Computed values

Formula, Space group, System, lab value, Method, Remark, Cell volume per atom [Å^3/atom]
TiS2, "P42/mnm, #136", -, TiS2 (C2/m): volume 39.12 Å³/atom (diffraction), GFN1-xTB (tight binding), doubtful: it relaxed to a cell whose proportions differ from the given one's by over 8%, 18.2
Ba2ScAgO4, P4/mmm, -, -, HSE06 hybrid DFT, -, 17.9
Hg4STe3, "Cm, #8", -, -, DFT (PBEsol), -, 32.1
ScHfAl, P4/nmm, -, -, r2SCAN+rVV10, -, 21.8
Ti5Ru3, "P4/mmm, #123", -, -, DFT-LDA, -, 14.2
Ba4Ca4GaSn3, "P1, #1", -, -, DFT (PBEsol), -, 36.4
GdIrSi3, "I4mm, #107", -, -, optB86b-vdW+U, -, 17.3
Ba3MoO6, C2/m, +2% biaxial strain in the (010) plane, -, PET-MAD-S 1.6 (machine-learned potential), -, 17.2
TaIrTiAl, F-43m, -, -, DFT (PBEsol), not the ground state, 15.4
L10 CoPt, P4/mmm, -2.4% uniaxial strain along [110], unstrained CoPt (P4/mmm): volume 13.34 Å³/atom (diffraction), DFT (PBEsol), -, 12.9
Pt2Co4AlGa5, "I4/mmm, #139", -, -, DFT (PBEsol), -, 12.5
HfAu2Ga, "P4/mmm, #123", -, -, SevenNet-l3i5 (machine-learned potential), doubtful: it relaxed to a cell whose proportions differ from the given one's by over 8%, 18.3
BaSeWO6, "P3, #143", -, -, DFT (PBEsol), -, 15.6
CrSnGe, "I4mm, #107", -, -, optB88-vdW, -, 16.9
CsCl-type InLa, Pm-3m, -, -, HSE03, -, 30.7
Ba4Pd4Te3Se, "Imm2, #44", under biaxial strain of +1% in the (010) plane, -, HSE06 hybrid DFT, -, 28.7